formula & space group & system & theory & remark & result & measured \\
\hline
HfSSe & P3m1 & shear strain of +3% between the [1-100] and [11-20] directions & PET-MAD-S 1.6+D3(BJ) (machine-learned potential) & - & lowest optical phonon frequency at Γ (imaginary shown as negative) 120.0 cm⁻¹ & - \\
NiCO3 & R-3c & +0.5% biaxial strain in the (0001) plane & PBEsol & - & largest atomic spin magnetic moment 1.521 μ_B & NiCO3 (R-3c): ordered moment 1.9 μB (for Ni, at 4.5 K, by neutron diffraction, on a powder) \\
Ni4P4SrZr & C2/m & -1% isotropic strain within the (100) plane & PBEsol & - & mean atomic volume 13.5 A^3/atom & - \\
15R-SZn & - & - & PBE & - & average electron effective mass 0.17 m_e & SZn (phase not stated): electron mass 0.28 m_e (at Γ) \\
F2HNa & R-3m & uniaxial strain ∥ [0001]: -2.4% & MACE-MPA-0 (machine-learned potential) & without LO-TO splitting & highest phonon wavenumber at q = 0 (without LO–TO splitting) 1611 cm⁻¹ & unstrained F2HNa (R-3m): highest zone-centre phonon 1500 cm⁻¹ (A2u, HF2 asymmetric stretch, broad band, vibrational and neutron spectroscopy) \\
ordered W0.5Mo0.5S1.5Se0.5 & Cm & +1.5% isotropic strain within the (100) plane & GFN1-xTB (tight binding) & - & calculated bandgap energy 0.89 eV & - \\
In2Na2S3 & C2/m & - & PET-MAD-S 1.6 (machine-learned potential) & - & ΔEf -1.06 eV/atom & - \\
TaMo & Pm-3m & - & PBE & - & average DOS within approximately ±0.2 eV of the Fermi level 0.632 states/eV per atom; mean magnitude of the group velocity on the Fermi surface 7.494 10⁵ m/s & - \\
BrHg & I4/mmm & uniaxial strain ∥ [100]: -1.6% & r²SCAN & - & directionally averaged hole effective mass (harmonic mean) 0.715 m_e & - \\
L10 PtZn & - & - & PBE & - & average DOS within approximately ±0.2 eV of the Fermi level 0.222 states/eV per atom; mean magnitude of the group velocity on the Fermi surface 11.04 10⁵ m/s & - \\
Pd & - & - & LDA & - & B0 235 GPa & bulk modulus 180 GPa (fcc) \\
AlAs2B & Amm2 & - & PET-OMAD-S (machine-learned potential) & doubtful: it includes the strain energy of another functional's geometry & ΔEf 0.45 eV/atom & - \\